Computed values

1. trigonal CaZnO2 [P3m1]: LAK calculated band gap 2.1 eV
2. Mg7ZnO8 [P2/m]: DFT (PBE) V/N 10 Å3/atom
3. rhombohedral TiTaN2 [R-3m]: DFT (PBEsol) heat of formation -1.6 eV atom⁻¹
4. cubic cupric chloride [Fm-3m]: DFT-LDA (remark: doubtful: it includes the strain energy of another functional's geometry) energy relative to the P4/mmm phase 189.1 meV per atom
5. tetragonal KInSe2 [I-42d], under biaxial strain of +1% in the (001) plane: PBEsol+D3(BJ) calculated band gap 1.3 eV; vs measured: KInSe2 (C2/c): band gap = 2.71 eV (film, UV/visible spectroscopy)
6. monoclinic ScInYGaN4 [P2/m]: DFT (PBE) (remark: doubtful: it includes the strain energy of another functional's geometry) heat of formation -0.7 eV atom⁻¹
7. W2CoNiSi2 [R-3m]: DFT-LDA (remark: doubtful: it includes the strain energy of another functional's geometry) heat of formation 0.1 eV atom⁻¹
8. orthorhombic Pb2MnNiO5 [Ima2]: PBE+U highest spin magnetic moment among all atomic sites 3.830 μB
9. GaP [R-3m]: r2SCAN meta-GGA arithmetic mean of the Voigt and Reuss shear moduli 55.49 GPa, Hill Young's modulus EH 135.9 GPa, energy relative to the Pa-3 phase -32.96 meV per atom, Poisson's ratio (Hill) 0.224, empirical Vickers hardness estimate 8.379 GPa; vs measured: GaP (F-43m): Young's modulus = 140 GPa, Poisson's ratio = 0.31 (single crystal); GaP (zincblende, F-43m): shear modulus = 58 GPa (isotropic polycrystal average), Knoop hardness = 964 kgf/mm²
10. tetragonal CdZrO2Br2 [P4mm], under an applied pressure of 4 GPa: DFT-LDA effective mass of electrons 0.34 m0
11. tetragonal Pb2GaNbO6 [P4/mmm]: DFT (PBE) (remark: doubtful: it includes the strain energy of another functional's geometry) heat of formation -1.8 eV atom⁻¹
12. trigonal LuInGa2O6 [P-3m1], -3% equibiaxial strain in (0001), other strain components zero: PBE+D3 calculated direct band gap 1.971 eV
13. cubic Al2PdAu [Fm-3m]: PET-OMat-S (machine-learned potential) lowest ω_opt(Γ) (< 0 if imaginary) 80.19 1/cm
14. monoclinic ordered Hf0.5Ti0.5S2 [P2/m]: PBE+D3(BJ) heat of formation -1.5 eV atom⁻¹
15. cubic HfNiGe [F-43m], +2% equibiaxial strain in (001), other strain components zero: MACE-MPA-0+D3(BJ) (machine-learned potential) total energy per atom referenced to zero strain 14.24 meV per atom, mean in-plane normal stress in the tension-positive convention 6.636 GPa
16. CsCl-type nickel monoaluminide: DFT (PBEsol) V/N 12 Å3/atom; vs measured: volume = 11.96 Å³/atom (diffraction)
17. tetragonal ordered Sn0.25Si0.75 [P-4m2], under biaxial strain of -1.5% in the (001) plane: r2SCAN meta-GGA V/N 23 Å3/atom
18. TaC [P-6m2], on the lattice of TaN: PET-MAD-S 1.6 (machine-learned potential) (remark: without LO-TO splitting) maximum zone-center phonon frequency (no LO-TO splitting) 533 1/cm
19. beta-tin-type InSb [I-4m2], -0.5% biaxial strain in the (001) plane: r2SCAN meta-GGA lattice strain perpendicular to the (001) planes 0.386 %
20. Ba2TiPbO6 [Amm2], +3.6% biaxial strain in the (100) plane: DFT (PBEsol) a-axis lattice constant 7.927 Å, b-axis length 6.133 Å, unit-cell parameter c 6.201 Å, calculated density 6.894 g/cm3, average nearest-neighbor distance 2.118 Å, shortest Ti–neighbor distance in the first coordination shell 1.810 Å
21. rhombohedral CoPd [R-3m], +2.25% uniaxial deformation along [0001]: MEAM (force field) total energy per atom referenced to zero strain 6.556 meV per atom, σ_uniaxial (tensile > 0) 7.172 GPa
22. trigonal InAlPSb [P3m1]: PET-OMat-S (machine-learned potential) heat of formation -0.1 eV atom⁻¹
23. orthorhombic magnesium tantalate [Cmmm]: RPBE (remark: doubtful) harmonic mean of the directional hole effective masses 0.923 m0
24. InGaPAs [R3m]: SevenNet-0 (machine-learned potential) heat of formation -0.3 eV atom⁻¹
25. Zn4GeSiO8 [P3m1]: rigid-ion Morse (force field) C44 58.08 GPa, Poisson's ratio (Hill) 0.356, aggregate compressional wave velocity VP 5.503 km/s, polycrystalline transverse sound velocity 2.600 km/s, Debye temperature (elastic) 395.0 K
26. SrCaGaTaO6 [I-4]: PBE0@PBE calculated direct band gap 6.830 eV
27. hexagonal NbTiAlC [P6_3mc]: DFT (PBE) calculated band gap 0.0 eV
28. monoclinic HfTaGe2Si2 [C2]: SevenNet-0 (machine-learned potential) (remark: without LO-TO splitting) maximum zone-center phonon frequency (no LO-TO splitting) 280 1/cm
29. orthorhombic GaB3N2As2 [Amm2]: PET-OMat-S (machine-learned potential) V/N 12 Å3/atom
30. HfVO4 [Pc]: DFT (PBE) DOS near EF (about ±0.4 eV) 0.336 states/eV per atom, spin polarisation in the vicinity of the Fermi level 98.47 %, highest spin magnetic moment among all atomic sites 0.766 μB
31. rhombohedral In2Ga2P3As [R3m], under biaxial strain of +1.5% in the (0001) plane: DFT (PBEsol) lattice strain perpendicular to the (0001) planes -0.760 %
32. tetragonal PZT 50/50 [P4/mmm], initialized in the P4/mmm phase: MACE-MPA-0 (machine-learned potential) lowest ω_opt(Γ) (< 0 if imaginary) -255.9 1/cm